Compound	Space group	Method	Remark	Result	experiment
CdI2-type I2Mg	-	SCAN	-	a 4.173 angstrom; unit-cell edge length c 7.094 angstrom	a = 4.14, c = 6.9 Å (CdI2 type)
stannite-type CoCu2S4Sn	-	HSE06+D3	D3 may have made this false	a 5.344 angstrom; unit-cell edge length c 10.703 angstrom	a = 5.396 Å (tetragonal)
cubic Fe2MnSi	Fm-3m	revPBE	-	a 5.621 angstrom	a = 5.685 Å (polycrystal, 295 K, X-ray diffraction)
goslarite (ZnSO4·7H2O)	-	PBE0	-	a 6.761 angstrom; lattice parameter b 11.921 angstrom; unit-cell edge length c 12.136 angstrom	-
spinel Cr2NiO4	Fd-3m	BLYP	-	a 8.430 angstrom	a = 8.3 Å (spinel)
ErPO4	I41/amd	LAK	-	a 6.861 angstrom; unit-cell edge length c 6.007 angstrom	a = 6.863, c = 6.007 Å (zircon)
Ti3AlC2	P63/mmc	PBE0	-	a 3.055 angstrom; unit-cell edge length c 18.502 angstrom	a = 3.075, c = 18.578 Å (312 MAX phase)
TbB4	P4/mbm	vdW-DF3-opt2	-	a 7.087 angstrom; unit-cell edge length c 4.011 angstrom	a = 7.118, c = 4.029 Å (tetragonal)
rocksalt AgF	-	B3LYP	-	a 5.055 angstrom	a = 4.94 Å (rock-salt)
magnetite (Fe3O4)	Fd-3m	r2SCAN+D3	D3 may have made this false	a 8.334 angstrom	a = 8.394 Å (spinel)
orthorhombic Al2NiY	Cmcm	DFT (LDA)	-	a 3.978 angstrom; lattice parameter b 10.065 angstrom; unit-cell edge length c 6.735 angstrom	-
TlCl	Pm-3m	LAK	-	a 3.916 angstrom	a = 3.84 Å
tetragonal AuHf2	I4/mmm	B3LYP	-	a 3.267 angstrom; unit-cell edge length c 11.885 angstrom	a = 3.231, c = 11.606 Å (X-ray powder diffraction)
ThCr2Si2-type As2LaPd2	-	rVV10	-	a 4.402 angstrom; unit-cell edge length c 10.597 angstrom	-
eitelite C2MgNa2O6	-	vdW-DF3-opt2	-	a 4.943 angstrom; unit-cell edge length c 16.263 angstrom	a = 4.939, c = 16.382 Å (single crystal, synchrotron single-crystal XRD)
orthorhombic CaNb2O6	Pbcn	r2SCAN+D3	-	a 14.964 angstrom; lattice parameter b 5.734 angstrom; unit-cell edge length c 5.205 angstrom	a = 14.981, b = 5.749, c = 5.224 Å (powder, X-ray diffraction, on the paper's own axes)
tetragonal Nb5Si3	I4/mcm	revPBE+D3	-	a 6.491 angstrom; unit-cell edge length c 11.691 angstrom	a = 10.02, c = 5.069 Å (β, W5Si3 type (D8m))
Ag8GeS6	Pna21	vdW-DF3-opt2	it relaxed far from the starting structure	a 15.118 angstrom; lattice parameter b 7.428 angstrom; unit-cell edge length c 10.565 angstrom	a = 15.149, b = 7.476, c = 10.589 Å (diffraction, on the paper's own axes)
monoclinic K2O5Si2	Cc	optB86b-vdW	-	a 16.233 angstrom; lattice parameter b 11.297 angstrom; unit-cell edge length c 9.918 angstrom; angle β between lattice vectors a and c 115.63 degrees	-
full-Heusler Co2FeGa	-	LAK	-	a 5.789 angstrom	a = 5.737 Å (L2_1)
gamma-InSe	R3m	HSEsol	-	a 3.995 angstrom; unit-cell edge length c 25.500 angstrom	a = 4.015 Å (rhombohedral)
KFeO2	Pbca	PBE+U	-	a 5.713 angstrom; lattice parameter b 11.415 angstrom; unit-cell edge length c 16.070 angstrom	a = 5.6, b = 11.26, c = 15.941 Å (320 K, neutron powder diffraction, on the paper's own axes)
trigonal Al3Pt2	P-3m1	DFT-r2SCAN	-	a 4.215 angstrom; unit-cell edge length c 5.194 angstrom	a = 4.207, c = 5.173 Å (Ni2Al3 type, powder XRD with LaB6 standard)
cerussite (CO3Pb)	Pnma	AM05	-	a 6.196 angstrom; lattice parameter b 5.178 angstrom; unit-cell edge length c 8.491 angstrom	a = 6.141, b = 5.179, c = 8.492 Å (diffraction, on the paper's own axes)
Cr3Si-type GeV3	-	BLYP	-	a 4.821 angstrom	a = 4.783 Å (Cr3Si type)
hcp Sc	-	RPBE	-	a 3.341 angstrom; unit-cell edge length c 5.315 angstrom	a = 3.309, c = 5.268 Å (α, 298 K)
black orthorhombic CsI3Pb	-	PBE+D3	-	a 9.010 angstrom; lattice parameter b 12.479 angstrom; unit-cell edge length c 8.397 angstrom	a = 10.434, b = 4.79, c = 17.761 Å (293 K, diffraction, on the paper's own axes)
monoclinic Eu2O6S	C2/c	DFT-HSE06	-	a 13.831 angstrom; lattice parameter b 4.179 angstrom; unit-cell edge length c 8.110 angstrom; angle β between lattice vectors a and c 107.44 degrees	-
rutile CrO2	P42/mnm	MS2	-	a 4.394 angstrom; unit-cell edge length c 2.925 angstrom	a = 4.423, c = 2.917 Å (rutile, diffraction)
CuH	P63mc	vdW-DF2	-	a 2.953 angstrom; unit-cell edge length c 4.826 angstrom	a = 2.89, c = 4.61 Å (wurtzite, X-ray and neutron diffraction)
tetragonal CoGe3La	I4mm	PBE+D3	-	a 4.313 angstrom; unit-cell edge length c 9.813 angstrom	a = 4.351, c = 9.872 Å (tetragonal BaNiSn3 type, 300 K, powder X-ray diffraction)
BiMn2O5	Pbam	PBE0	-	a 7.603 angstrom; lattice parameter b 8.511 angstrom; unit-cell edge length c 5.730 angstrom	a = 7.54, b = 8.534, c = 5.766 Å (diffraction, on the paper's own axes)